Simulation summary

When Li4ZnN2 in R-3m is calculated with r2SCAN+D3(BJ), the energy of formation is -0.51 eV per atom.

We ran DFT-PBEsol on Y5In in P4/mmm and found that its energy of formation is -0.18 eV per atom.

When BSeF in P3m1 is calculated with RPA@r2SCAN, the energy of formation is -1.39 eV per atom.

We ran DFT-PBEsol on Ca3Ru2Au in P4/mmm and found that its energy of formation is 0.16 eV per atom.

We ran LDA+SOC on Ba2CuZnGa2 in P-6m2 (remark: doubtful: it includes the strain energy of another functional's geometry) and found that its energy of formation is -0.23 eV per atom.

When SrHfPd2 in P4/mmm is calculated with hybrid DFT (HSE06), the energy of formation is -0.71 eV per atom.

When BeMgSi2P4 in I-4 is calculated with PET-MAD-S 1.6 (machine-learned potential), the energy of formation is -0.44 eV per atom.

We ran PET-OMat-S (machine-learned potential) on Y2NS in P63/mmc and found that its energy of formation is -1.89 eV per atom.

We ran hybrid DFT (HSE06) on V2WB6 in R-3m and found that its energy of formation is -0.57 eV per atom.

We ran DFT (r2SCAN) on Cd4Sn2SeTe5 in P3m1 and found that its energy of formation is -0.39 eV per atom.

We ran PET-MAD-S 1.6 (machine-learned potential) on In3Al2P2Sb3 in R3m and found that its energy of formation is -0.26 eV per atom.

We ran MS2 on Ti6PdAg in Pm-3 and found that its energy of formation is -0.16 eV per atom.

When InNiSn in P4/nmm is calculated with DFT (r2SCAN), the energy of formation is -0.11 eV per atom.

We ran DFT (LDA) on SrWO4 in P2/c and found that its energy of formation is -2.94 eV per atom. In the lab, SrWO4 (tetragonal, I41/a) shows a formation enthalpy of -2.8324 eV/atom (298 K).

When Ba3Lu2S6 in I4/mmm is calculated with r2SCAN-L, the energy of formation is -2.29 eV per atom.

When Ti3W5 in Pmm2 is calculated with DFT (r2SCAN), the energy of formation is 0.07 eV per atom.

We ran DFT (r2SCAN) on K2AgLiTeSe in I212121 and found that its energy of formation is -1.05 eV per atom.

We ran DFT-PBEsol on CrCu3 in Pm-3m and found that its energy of formation is 0.26 eV per atom.

When InGa2AlAsSb3 in Cm is calculated with DFT (LDA), the energy of formation is -0.19 eV per atom.

When Mo3S4Se2 in Cm is calculated with DFT (r2SCAN) (remark: doubtful: it includes the strain energy of another functional's geometry), the energy of formation is -0.70 eV per atom.

When Ba2SbAsO7 in Imma is calculated with SevenNet-l3i5 (machine-learned potential), the energy of formation is -1.90 eV per atom.

When KRb2F3 in I4/mmm is calculated with MS1, the energy of formation is -2.41 eV per atom.

We ran MACE-MPA-0 (machine-learned potential) on K3ScCl6 in R-3 and found that its energy of formation is -2.18 eV per atom.

We ran DFT-PBEsol on TiNb2AlC3 in R3m and found that its energy of formation is -0.37 eV per atom.

We ran MACE-MPA-0 (machine-learned potential) on ZrTa2GaC2 in P63mc and found that its energy of formation is -0.66 eV per atom.

We ran DFT-PBEsol on Zr2InN in R-3m and found that its energy of formation is -1.19 eV per atom.

We ran vdW-DF-C09 on Cu3Pt in R-3m (remark: doubtful: it includes the strain energy of another functional's geometry) and found that its energy of formation is -0.04 eV per atom. As measured, Cu3Pt (Pm-3m) has a formation enthalpy of -43.2 kJ/mol, or -0.112 eV per atom.

When K2PtS2 in Cmc21 is calculated with TM (remark: doubtful: it includes the strain energy of another functional's geometry), the energy of formation is -0.96 eV per atom.

When Ga3BN3As in P3m1 is calculated with DFT-PBEsol, the energy of formation is -0.17 eV per atom.

We ran MS-B86bl on AuGa5 in P-62m and found that its energy of formation is -0.02 eV per atom.

We ran hybrid DFT (HSE06) on CdScAsSe in R3m (remark: doubtful: it includes the strain energy of another functional's geometry) and found that its energy of formation is -0.95 eV per atom.

When MoAu3 in P63/mmc is calculated with DFT (r2SCAN), the energy of formation is 0.40 eV per atom.